Simulation summary

OsSrO<sub>5</sub> [No. 14]; r²SCAN+rVV10; cell volume per atom: 15.9 Å³ per atom
NaPTeO<sub>5</sub> [No. 2]; r²SCAN; cell volume per atom: 13.3 Å³ per atom
strontium magnesium niobate (Sr<sub>3</sub>MgNb<sub>2</sub>O<sub>9</sub>) [No. 165]; r²SCAN; cell volume per atom: 12.8 Å³ per atom
Ir<sub>3</sub>Cr [No. 221]; PBE; cell volume per atom: 13.9 Å³ per atom
WC-type tantalum monoarsenide; r²SCAN+rVV10; cell volume per atom: 17.2 Å³ per atom
thenardite-type cadmium orthosilicate; r²SCAN; cell volume per atom: 12.5 Å³ per atom
ScRe2SiC [Cmcm]; r²SCAN; cell volume per atom: 14.9 Å³ per atom
Be<sub>2</sub>La<sub>2</sub>SiO<sub>7</sub> [No. 113]; r²SCAN; cell volume per atom: 11.8 Å³ per atom
beta-palladium monohydride; r²SCAN+rVV10; cell volume per atom: 8.5 Å³ per atom; vs experiment: volume 8.12 Å³/atom (diffraction)
HfBH [Cmcm]; r²SCAN; cell volume per atom: 9.4 Å³ per atom
HoPdIn [P-62m]; r²SCAN; cell volume per atom: 21.4 Å³ per atom
In<sub>4</sub>NiPa<sub>2</sub>Te<sub>2</sub> [No. 139]; r²SCAN; cell volume per atom: 25.5 Å³ per atom
ZnPt<sub>2</sub>Ti [No. 225]; r²SCAN; cell volume per atom: 14.9 Å³ per atom
NbLaCa<sub>2</sub>O<sub>6</sub> [No. 146]; r²SCAN; cell volume per atom: 13.9 Å³ per atom
CdZnS2 [I-42d]; r²SCAN+rVV10; cell volume per atom: 22.0 Å³ per atom
BeRbAs [No. 194]; r²SCAN+rVV10; cell volume per atom: 24.1 Å³ per atom
AgSrAs [No. 129]; r²SCAN+rVV10; cell volume per atom: 24.1 Å³ per atom; vs experiment: AgSrAs (P63/mmc): volume 24.55 Å³/atom (diffraction)
orthorhombic perovskite potassium calcium trifluoride; r²SCAN; cell volume per atom: 16.6 Å³ per atom
A-site-ordered perovskite Co<sub>2</sub>LaBaO<sub>6</sub> [No. 123]; r²SCAN+U; cell volume per atom: 12.0 Å³ per atom
Al<sub>4</sub>Ir<sub>3</sub>Os [No. 139]; r²SCAN; cell volume per atom: 13.4 Å³ per atom
CaCs<sub>2</sub>F<sub>4</sub> [No. 139]; r²SCAN; cell volume per atom: 21.4 Å³ per atom
CuLaAs<sub>2</sub> [No. 129]; r²SCAN; cell volume per atom: 20.9 Å³ per atom
BiCuCa [No. 194]; PBE; cell volume per atom: 25.4 Å³ per atom
Al<sub>3</sub>BO<sub>6</sub> [No. 8]; r²SCAN; cell volume per atom: 10.5 Å³ per atom